At the MACE-MPA-0 (machine-learned potential) level, a neutral Fe-on-Ni antisite in MoFeRhNi (I-4m2) (36-atom cell, from the pure elements) shows a ΔEf of 0.38 eV.
According to r²SCAN+rVV10, the Cl_{F} defect (next to 1 Fe and 2 Mg) in monoclinic MgFeF4 (C2/c, No. 15) (1 in 16) (remark: doubtful: it includes the strain energy of another functional's geometry) has a ΔE_sub of 2.94 eV.
According to hybrid DFT (HSE06), Sr2CaPbSe4 (P2/m) has a formation energy from the elements of -1.82 eV atom⁻¹.
According to r²SCAN+D3(BJ), the C_{i}^{0} defect in cubic Cu7Zn (Fm-3m, No. 225) (32-atom cell, Cu-rich) has a ΔEf of 2.74 eV.
According to DFT (PBEsol), the N_{C} defect in monoclinic LaCO (C2/m, No. 12) (1 in 8) has a length of lattice vector a of 7.039 Å, a b lattice parameter of 3.951 Å, a c lattice constant of 7.179 Å, a mean dopant–nearest-neighbour distance of 1.215 Å and a ΔV/V (per-atom volumes) of -1.265 %.
According to DFT (r2SCAN), Hg substituting for Ga (4-fold site) in Ca2AgGa3Al4 (C222) (1 in 9) has a length of lattice vector a of 6.026 Å, a b lattice parameter of 6.004 Å, a c lattice constant of 11.15 Å, an avg. dopant–NN distance (4 neighbors) of 2.645 Å and a ΔV/V (per-atom volumes) of 1.039 %.
According to LAK, the (001) face of monoclinic Ru2GeSi (P21, No. 4) (9.5 Å film) (remark: doubtful: it includes the strain energy of another functional's geometry) has a specific surface energy of 1.98 J m⁻².
According to DFT (r2SCAN), the Mn_{Cu} defect in orthorhombic CuGeO3 (1 in 6) (remark: not the ground state) has a calculated largest spacing between adjacent energy levels near the Fermi level of 0.936 eV and a calculated HOMO-LUMO gap of 0.000 eV. Experiment gives undoped CuGeO3 (orthorhombic chain germanate, Pmma) a band gap of 3.5 eV (optical absorption).
According to DFT (PBEsol), the (010) face of orthorhombic Y2NiGe6 (Amm2, No. 38) (4.0 Å film) has a work function Φ of 4.51 eV.
At the DFT (r2SCAN) level, MoPt4 (I4/m) shows a formation energy from the elements of -0.28 eV atom⁻¹.
At the DFT (PBEsol) level, the Li_{Ag} defect in cubic MgTiAuAg (F-43m, No. 216) (1 in 8) shows a N(E) within ~0.4 eV of EF of 0.605 states/eV per atom.
According to PBEsol+D3, CsCuZnSe2 (Cmme) (remark: doubtful: it includes the strain energy of another functional's geometry) has a formation energy from the elements of -0.68 eV atom⁻¹.